## tungsten(IV) sulfide (WS2), nanosheet, biaxial strain ε_∥ = +2%
PET-OMat-S+D3(BJ) (machine-learned potential) results
remark: without LO-TO splitting
highest zone-center phonon: 423 cm⁻¹

## LaScN2 [P4/mmm]
DFT (LDA) results
remark: doubtful: differences from other cells or methods may come from unequal k-meshes, smearings or other settings; without LO-TO splitting
highest zone-center phonon: 486 cm⁻¹

## TaPO [P21/c]
MACE-MPA-0 (machine-learned potential) results
remark: without LO-TO splitting
highest zone-center phonon: 420 cm⁻¹

## caesium tetrachloropalladate(II) (Cs2PdCl4) [P4/mmm], in the unit cell of Tl2PdCl4
DFT-PBE results
remark: without LO-TO splitting
highest zone-center phonon: 313 cm⁻¹

## V2TaNbO8 [C2/m]
PET-OMat-S (machine-learned potential) results
remark: without LO-TO splitting
highest zone-center phonon: 759 cm⁻¹

## Pb3SSeTe [P3m1]
MACE-MPA-0 (machine-learned potential) results
remark: without LO-TO splitting
highest zone-center phonon: 214 cm⁻¹

## IrCu2Al3 [Fmm2]
SevenNet-l3i5 (machine-learned potential) results
remark: doubtful: it relaxed to a cell whose proportions differ from the given one's by over 8%; without LO-TO splitting
highest zone-center phonon: 371 cm⁻¹

## rutile tin(IV) oxide [P42/mnm], ε_[001] = -1%, uniaxial
DFT-PBEsol results
remark: without LO-TO splitting
highest zone-center phonon: 736 cm⁻¹
experiment: unstrained SnO2 (P42/mnm): highest zone-centre phonon 781 cm⁻¹ (Raman)

## GaScN2 [P4/mmm]
DFT-PBEsol results
remark: without LO-TO splitting
highest zone-center phonon: 554 cm⁻¹

## trisodium arsenide (Na3As) [Fm-3m]
optB88-vdW results
remark: without LO-TO splitting
highest zone-center phonon: 182 cm⁻¹

## ZrWC2 [P-6m2], +2% biaxial strain in (0001), no Poisson relaxation
PET-OMat-S (machine-learned potential) results
remark: without LO-TO splitting
highest zone-center phonon: 644 cm⁻¹

## CdMg3O4 [P3m1]
MACE-MPA-0 (machine-learned potential) results
remark: without LO-TO splitting
highest zone-center phonon: 579 cm⁻¹

## Al2AsSb [P3m1], biaxial ε_∥ = -2%, (0001) plane
DFT-PBEsol results
remark: without LO-TO splitting
highest zone-center phonon: 364 cm⁻¹

## Li2BiAsF12 [P-1]
SevenNet-l3i5 (machine-learned potential) results
remark: without LO-TO splitting
highest zone-center phonon: 653 cm⁻¹

## ScAlN2 [P3m1], -3.6% uniaxial strain along [11-20], other dimensions held
DFT-PBEsol results
remark: without LO-TO splitting
highest zone-center phonon: 694 cm⁻¹

## Cu2H2OS [Pm]
MACE-MPA-0 (machine-learned potential) results
remark: without LO-TO splitting
highest zone-center phonon: 3471 cm⁻¹